PBEsol run on Hf3Co4Ni2Si6 in Fmmm, No. 69 finished: volume = 13.0 Å3/atom
LDA run on HfSeS in P-3m1, No. 164, +3% equibiaxial strain in (0001) finished: volume = 23.0 Å3/atom
r²SCAN+D3(BJ) run on ordered Cd0.2Zn0.8S0.2Se0.8 in Imm2, No. 44 finished: volume = 22.8 Å3/atom
PBEsol run on Mo4Re in C2/m, No. 12, +0.5% equibiaxial strain in (001) finished: volume = 15.3 Å3/atom
PBEsol run on B2AlAsSb2 in P3m1 finished: volume = 19.6 Å3/atom
PBE run on BeCd2HgS4 in Pm, No. 6 finished: volume = 22.8 Å3/atom
PBEsol run on PbTiO2S in P4/mmm, at 2.5 GPa finished: volume = 14.8 Å3/atom
Stillinger-Weber (force field) run on ordered Cd0.8Zn0.2Se in I-4m2, No. 119 finished: volume = 26.6 Å3/atom
MACE-MPA-0 (machine-learned potential) run on B2 NiTi in Pm-3m finished: volume = 13.7 Å3/atom [expt.: NiTi (P21/m): volume = 13.69 Å³/atom (diffraction)]
PBE run on Ti3VSi4 in Pm, No. 6, pressure: 15 GPa finished: volume = 13.4 Å3/atom
PBEsol run on ordered Cd0.2Hg0.2Zn0.6Te in Cm, No. 8, uniaxial [001] strain of +2% finished: volume = 30.5 Å3/atom
PBE+D3 run on CdHgAsF in P-6m2, No. 187 finished: volume = 23.6 Å3/atom
GFN1-xTB (tight binding) run on ZrS2 in Pca21, +1.5% uniaxial strain along [100] finished: volume = 20.5 Å3/atom
r²SCAN+D3(BJ) run on ordered SnS1.5Se0.5 in Cm, No. 8 finished: volume = 23.9 Å3/atom
MACE-MPA-0 (machine-learned potential) run on Sr3HfSnO7 in I4mm, +2.25% biaxial strain in the (001) plane finished: volume = 15.3 Å3/atom
PBEsol run on EuPb3 in P4/mmm finished: volume = 28.5 Å3/atom [expt.: EuPb3 (Pm-3m): volume = 29.74 Å³/atom (diffraction)]